Computed values

r2SCAN gives CaCu3S3 (R-3, #148) a volume per atom of 18 Å^3/atom.

r2SCAN+rVV10 predicts that NaCl-type lanthanum nitride has a volume per atom of 18 Å^3/atom. As measured, LaN (Fm-3m) has a volume of 18.62 Å³/atom (diffraction).